DFT results

| compound | symmetry | method | cell volume per atom [A^3/atom] | expt. |
|---|---|---|---|---|
| KSc(SO4)2 | No. 12 | r²SCAN | 14.8 | - |
| β-Rh2As | - | r²SCAN | 14.3 | - |
| BaYb4O5 | No. 12 | r²SCAN | 14.9 | - |
| Fe3W3O8 | No. 5 | r2SCAN+U | 11.6 | - |
| GaHCl2 | No. 2 | r2SCAN+rVV10 | 21.6 | GaHCl2 (C2/c): volume = 22.85 Å³/atom (143 K, diffraction) |
| NaCa2LaS4 | No. 139 | HSEsol | 23.5 | - |
| Cs2LaReO6 | Fm-3m | r²SCAN | 16.5 | - |
| YZnSi | P63/mmc | r²SCAN | 19.5 | - |
| Cs3AuSe2 | R-3c | GGA-PBE | 46.0 | - |
| LaAc3Te6 | No. 167 | r2SCAN+D4 | 36.7 | - |
| Li4Sr3Ge2N6 | No. 12 | HSEsol | 12.5 | volume = 12.94 Å³/atom (diffraction) |
| Na2SiO3 | No. 36 | GGA-PBE | 13.3 | volume = 12.58 Å³/atom (diffraction) |
| Cu(NO3)2 | No. 14 | r2SCAN+rVV10 | 11.6 | Cu(NO3)2 (Pmn21): volume = 12.92 Å³/atom (diffraction) |
| LiCaBi | P4/nmm | r2SCAN+rVV10 | 26.1 | - |
| cubic Laves phase UIr2 | - | GGA-PBE | 17.8 | volume = 17.64 Å³/atom (diffraction) |
| Ba3Al2Si3 | No. 189 | GGA-PBE | 30.5 | - |